* Cu3In3Se2S4 (P-4m2): r²SCAN mean atomic volume 22.3 A^3/atom
* WV (Pm-3m): r²SCAN mean atomic volume 14.4 A^3/atom
* NiBi2O6 (Pbcn): r²SCAN+U mean atomic volume 12.4 A^3/atom
* vysotskite (palladium(II) sulfide) (P42/m): r²SCAN+rVV10 mean atomic volume 17.2 A^3/atom [experimental value: volume 17.07 Å³/atom (diffraction)]
* CrMg3Na6Si2O12 (P1): r²SCAN+U mean atomic volume 12.9 A^3/atom
* CaSrSbI (R3m): rev-vdW-DF2 mean atomic volume 36.5 A^3/atom
* Al4Cu3Si4 (Ibam): PBEsol mean atomic volume 14.4 A^3/atom
* V5TaSi2 (P-4m2): r²SCAN mean atomic volume 13.5 A^3/atom